Experimentally, Nb (Im-3m) has a volume of 18.56 Å³/atom (diffraction). Nb was studied in CHGNet 0.3.0 (machine-learned potential), where its atomic volume equals 18.5 Å³ per atom.
Within DFT (PBEsol), ScGaN2 in P4/mmm (P = 6 GPa) is found to have an atomic volume of 10.2 Å³ per atom.
Within DFT (PBE), PbB2SiO6 in R-3 is found to have an atomic volume of 10.7 Å³ per atom.
Within SevenNet-0+D3(BJ) (machine-learned potential), ZrTi3O8 in Cm is found to have an atomic volume of 12.4 Å³ per atom.
As measured, Si3N4 (P63/m) at ambient pressure has a volume of 10.40 Å³/atom (295 K, diffraction). willemite-II Si3N4 in I-43d (P = 4 GPa) was studied in MS2, where its atomic volume equals 9.4 Å³ per atom.
Measurements on RuAl (Pm-3m) find a volume of 13.39 Å³/atom (diffraction). Within LAK, B2 RuAl in Pm-3m is found to have an atomic volume of 13.6 Å³ per atom.
KSnP in P63mc was studied in PET-OMAD-S+D3(BJ) (machine-learned potential), where its atomic volume equals 27.2 Å³ per atom.
Measurements on ReSTe (F-43m) find a volume of 21.11 Å³/atom (296 K, diffraction). Within optB88-vdW, ReSTe in P63mc is found to have an atomic volume of 21.6 Å³ per atom.